Calculations on monoclinic Pd2AlSn (space group P21/c) ([001] axis strained uniaxially by -1.6%) with HSE06 yield a volume of 17 Å3/atom. Calculations on delta-dinickel silicide (-2.25% isotropic strain within the (100) plane) with PET-MAD-S 1.6 (machine-learned potential) yield a volume of 10 Å3/atom. Experimentally, unstrained Ni2Si (Pnma) has a volume of 10.87 Å³/atom (diffraction). Calculations on hexagonal iron(II) sulfide (space group P-6m2) (at p = 6 GPa) with MS1 (remark: not the ground state; doubtful) yield a volume of 13 Å3/atom. Experiment gives FeS (P-62c) at ambient pressure a volume of 15.10 Å³/atom (diffraction). With PET-OMAD-S (machine-learned potential), we obtain for rhombohedral Pt4Cu3 (space group R3) a volume of 14 Å3/atom.